First-principles data

According to r²SCAN, Mn3As2 (Ibam) has a magnetic moment of 0.00 μB/atom. Experimentally, Mn3As2 (C2/m) has a net moment of 0.198 μB/atom (in a field of 10 kOe, at a low temperature, by magnetometry, on a powder).